DFT results

1. Na2La2Ti3O10 (I4/mmm): DFT-r2SCAN orientationally averaged effective hole mass (harmonic average) 1.542 m0
2. TaWMo2P4 (Pmm2): MACE-MPA-0 (machine-learned potential) volume 14.5 Å^3/atom
3. HgV2P4O14 (P-1), -3% (010) biaxial strain, out-of-plane dimension fixed: DFT-r2SCAN mean NN distance 1.586 angstrom, minimum first-shell distance around V 1.911 angstrom, longest center-to-vertex distance in the V coordination polyhedron 2.063 angstrom
4. LaYTi2O6 (P4/mmm), pressure: 3 GPa: DFT-PBEsol volume 11.5 Å^3/atom
5. MnFe2Al (I4/mmm): DFT-PBEsol unit-cell edge length a 3.959 angstrom, c 5.590 angstrom, calculated density 7.338 g/cm³, mean NN distance 2.423 angstrom
6. ordered In0.125Ga0.875P0.625As0.375 (Cm): PET-OMAD-S (machine-learned potential) volume 21.7 Å^3/atom
7. shandite-type Co3Sn2S2, -0.5% biaxial strain parallel to (0001): MACE-MPA-0 (machine-learned potential) volume 15.4 Å^3/atom [expt.: unstrained Co3Sn2S2 (R-3m): volume = 15.54 Å³/atom (diffraction)]
8. RhCoAl2 (Fm-3m): DFT-r2SCAN lowest Γ-point phonon frequency excluding acoustic modes (imaginary reported as negative) 227.7 cm^-1
9. NaCuSe (P4/nmm), uniaxial strain ε = -2.4% along [110]: DFT-HSE06 calculated minimum direct band gap 1.278 eV
10. CsSbI4 (Cmmm): DFT-PBEsol calculated bandgap 1.45 eV
11. tetragonal PbTiO3 (P4mm), at 16 GPa: AM05 calculated bandgap 1.47 eV
12. ordered In0.5Ga0.5P0.5As0.5 (P3m1), -2.4% biaxial strain parallel to (0001): MACE-MPA-0 (machine-learned potential) total energy per atom referenced to zero strain 11.66 meV per atom, ⟨σ_∥⟩ (tension positive) -3.175 GPa
13. orthorhombic CrVO4 (Cmcm): AM05 (remark: not the ground state) highest spin moment of any atom 2.297 Bohr magnetons [expt.: ordered moment = 2.1 μB (powder, for Cr, 4.2 K, low-resolution neutron diffraction)]
14. SnWO5 (Cm), +1.5% biaxial strain in the (001) plane: DFT-r2SCAN volume 13.0 Å^3/atom
15. PbMgZr2O6 (P4/mmm): DFT-PBEsol (remark: doubtful) orientationally averaged effective hole mass (harmonic average) 1.671 m0
16. Mn3Fe9Co4 (Pmmm): DFT-PBE total magnetic moment per atom 2.05 μB/atom
17. AlB2-type TaB2 (P6/mmm), +1.5% biaxial strain in the (0001) plane, other dimensions held: PET-OMat-S (machine-learned potential) (remark: without LO-TO splitting) highest Γ-point phonon frequency 720 cm^-1
18. ordered BaZr0.5Ti0.5O3 (Pmm2), -2.25% (001) biaxial strain, out-of-plane dimension fixed: MACE-MPA-0 (machine-learned potential) total energy per atom referenced to zero strain 17.83 meV per atom, ⟨σ_∥⟩ (tension positive) -9.300 GPa
19. Mg4CdZnO6 (P2/m): DFT-PBEsol unit-cell edge length a 5.286 angstrom, unit-cell parameter b 3.043 angstrom, c 7.507 angstrom, calculated density 5.101 g/cm³, mean NN distance 2.116 angstrom, conventional unit-cell parameter β 90.11 deg
20. strontium magnesium fluoride (SrMgF4) (P4/nmm): DFT-PBEsol E_f -3.63 eV per atom
21. cubic strontium titanium oxide (Pm-3m), pressure: 10 GPa: rev-vdW-DF2 (remark: doubtful) orientationally averaged effective hole mass (harmonic average) 1.091 m0
22. Pt3Pd5Si8 (Cm): DFT-r2SCAN D(E) averaged from about 0.4 eV below to about 0.4 eV above E_F 0.244 states/eV per atom
23. HfWSi2 (P4/mmm): DFT-PBE E_f -0.17 eV per atom
24. ordered Hf0.75Zr0.25S2 (P-3m1): r2SCAN+rVV10 m_e* 0.71 m0